Compound  Space group  Case  Theory  Result  observed
Li2TiF6  P42/mnm  +0.8% biaxial strain in the (100) plane  evGW0@r2SCAN  theoretical minimum direct band gap 9.535 eV  -
InAl4N2P3  R3m  +2% biaxial strain in the (0001) plane  GW (G0W0@r2SCAN)  theoretical minimum direct band gap 1.015 eV  -
InGaSSe  Pmn21, #31  under biaxial strain of +2% in the (001) plane  HSE06@PBE  theoretical minimum direct band gap 2.179 eV  -
MgCdZn2O4  R3m  +2% uniaxial strain along [0001], other dimensions held  mBJ  theoretical minimum direct band gap 1.922 eV  -
CuInTe2  I-42d  -2.25% uniaxial strain along [001], other dimensions held  hybrid DFT (HSE06)  theoretical minimum direct band gap 1.082 eV; E(ε) − E(0) 3.397 meV atom⁻¹; applied uniaxial stress (σ > 0 for tension) -1.533 GPa  unstrained CuInTe2 (chalcopyrite, I-42d): band gap 0.95 eV (298 K)
SnGeSSe  Pm, #6  strained +1.5% in shear between [100] and [001]  r2SCAN+rVV10  theoretical minimum direct band gap 0.718 eV  -
strontium bismuth sulfide (SrBi2S6)  P-31m, #162  -  hybrid DFT (HSE06)  theoretical minimum direct band gap 0.774 eV  -
C6Al2Cl10N2S4  P-1, #2  under 2 GPa  DD-RSH-CAM  theoretical minimum direct band gap 2.285 eV  -
HfSn3O8  Cmmm  -  SCAN  theoretical minimum direct band gap 2.440 eV  -
lead tin zinc selenide (Pb5SnZnSe7)  R3m, #160  -1% [0001] uniaxial strain  BEEF-vdW  theoretical minimum direct band gap 0.793 eV  -
C22H12N2O2S  P-1  at 4 GPa  DSH  theoretical minimum direct band gap 1.627 eV  -
Li2Si3O7  Pbcm, #57  -  r2SCAN+rVV10  theoretical minimum direct band gap 5.982 eV  -
SiTe  Cmc21, #36  relaxed from P21  r2SCAN+rVV10  theoretical minimum direct band gap 0.711 eV  -
cesium yttrium mercury selenide (CsYHgSe3)  Cmcm, #63  +1.5% uniaxial deformation along [010], cell otherwise fixed  hybrid DFT (HSE06)  theoretical minimum direct band gap 2.342 eV; E(ε) − E(0) 0.608 meV atom⁻¹; applied uniaxial stress (σ > 0 for tension) 0.441 GPa  unstrained CsYHgSe3 (Cmcm): band gap 2.54 eV (single crystal, (001) face, single-crystal optical absorption)
Cd5Mg3S7Te  Cm  -  CAM-B3LYP  theoretical minimum direct band gap 5.025 eV  -
PbLaZnNbO6  R3, #146  -  r2SCAN0  theoretical minimum direct band gap 5.497 eV  -
copper silver niobium oxide (Cu3AgNb4O12)  P1, #1  under 2.5 GPa  DD-RSH-CAM  theoretical minimum direct band gap 2.538 eV  -
rubidium copper tungsten oxide (RbCuWO4)  I-4, #82  +3% biaxial strain parallel to (001), zero out-of-plane strain  hybrid DFT (HSE06)  theoretical minimum direct band gap 3.559 eV; E(ε) − E(0) 4.038 meV atom⁻¹; mean in-plane stress (negative in compression) 1.276 GPa  -
Zn6STe5  P3m1, #156  under biaxial strain of +1.5% in the (10-10) plane  DFT (PBEsol)  theoretical minimum direct band gap 0.373 eV  -
kyanite (Al2SiO5)  -  under biaxial strain of -2.4% in the (100) plane  hybrid DFT (HSE06)  theoretical minimum direct band gap 8.198 eV  unstrained Al2SiO5 (kyanite, P-1): band gap 9.4 eV (300 K, normal-incidence specular reflectance)
MoPt2Se5Te  Cm  +0.75% uniaxial strain along [010]  hybrid DFT (HSE06)  theoretical minimum direct band gap 0.483 eV  -
B5PAs2Sb2  I-4m2, #119  -  rSCAN  theoretical minimum direct band gap 0.683 eV  -
Au2SnS2Se  Cmc21, #36  -  PBEsol+U  theoretical minimum direct band gap 1.269 eV  -
Cu2BiSbS2Cl4  Amm2  -  B3PW91  theoretical minimum direct band gap 1.847 eV; median ħω of optical transitions 6.353 eV  -